Compound & Space group & System & Functional & Remark & CBM depth below vacuum [eV] & experiment \\
\hline
As3 B1 In2 & Imm2 & (100)-oriented surface, d$_{slab}$ = 7.8 Å & RPBE & - & 4.10 & - \\
As2 Ga3 Sb1 & P3m1 & (11$\bar{2}$0)-oriented surface, d$_{slab}$ = 4.1 Å & optB88-vdW & - & 3.91 & - \\
CdGeP$_{2}$ chalcopyrite & - & (110)-oriented surface, d$_{slab}$ = 8.1 Å & r2SCAN & - & 4.44 & CdGeP2 (chalcopyrite, I-42d): electron affinity = 3.98 eV \\
Bi1 Sb1 Se1 Te2 & R3m & 2D sheet, 2-layer stack & LDA & doubtful & 4.24 & - \\
BaH2 & Pnma & (001) surface, 3.9 Å film & PBEsol & - & 1.31 & - \\
Ga1 In1 S2 & R3m & 2D sheet, number of layers: 1 & PBE+D3 & doubtful & 4.51 & - \\
Bi1 S1 Sb1 Te2 & R3m & 2D sheet, 3-layer stack & optB88-vdW & doubtful & 4.17 & - \\
rhombohedral LaOF & - & (0001)-oriented surface, d$_{slab}$ = 13.4 Å & PBEsol+D3(BJ) & - & 1.54 & - \\
N2 Sc1 Y1 & P4/mmm & (110)-oriented surface, d$_{slab}$ = 21.3 Å & BLYP & - & 2.87 & - \\
Pb2 Se1 Te1 & R$\bar{3}$m & (11$\bar{2}$0)-oriented surface, d$_{slab}$ = 4.4 Å & PBEsol & - & 3.52 & - \\
Ga2AlB2P5 & R3m & (11-20) surface, 7.2 Å film & HSE06 & - & 4.10 & - \\
Sn4SeS3 & Pm & sheet, 2 layers & PBE & doubtful & 3.35 & - \\
greenockite (CdS) & - & (11$\bar{2}$0)-oriented surface, d$_{slab}$ = 6.2 Å & PBE & - & 4.00 & CdS (P63mc): electron affinity = 4.8 eV (single crystal, photoemission) \\
TiCl3 & - & Sn substituting for Ti in a sheet, 25% Sn & RPBE & - & 5.20 & - \\
In1 N3 Sc2 & P$\bar{3}$m1 & (10$\bar{1}$0)-oriented surface, d$_{slab}$ = 14.0 Å & PBE & - & 3.04 & - \\
Bi1 Sb1 Se2 Te1 & R3m & 2D sheet, 3-layer stack & LDA & doubtful & 5.70 & - \\
Se8 Ti1 Zr3 & Pmm2 & 2D sheet, 2-layer stack & vdW-DF-C09 & doubtful & 5.55 & - \\
rutile (TiO$_{2}$) & - & (100)-oriented surface, d$_{slab}$ = 4.6 Å & PBE & - & 4.76 & TiO2 (rutile, P42/mnm): electron affinity = 3.9 eV (approximate) \\
Ge3 S1 Se1 Te1 & P3m1 & (11$\bar{2}$0)-oriented surface, d$_{slab}$ = 7.9 Å & PBEsol & - & 4.08 & - \\
massicot (PbO) & - & 2D sheet, 3-layer stack & PBE+D3(BJ) & - & 2.47 & - \\
alpha-cristobalite SiO2 & P41212 & (001) surface, 8.7 Å film & r2SCAN+D3(BJ) & - & 4.30 & SiO2 (amorphous): electron affinity = 0.9 eV (300 K, approximate) \\
wurtzite HgTe & - & (10$\bar{1}$0)-oriented surface, d$_{slab}$ = 4.0 Å & revPBE & - & 3.87 & HgTe (F-43m): electron affinity = 5.5 eV \\
Ge1 O4 Si1 & C2 & (001)-oriented surface, d$_{slab}$ = 12.7 Å & PBE+D3(BJ) & - & 5.30 & - \\
S1 Se1 W1 & - & 2D sheet & PBE & doubtful & 3.36 & - \\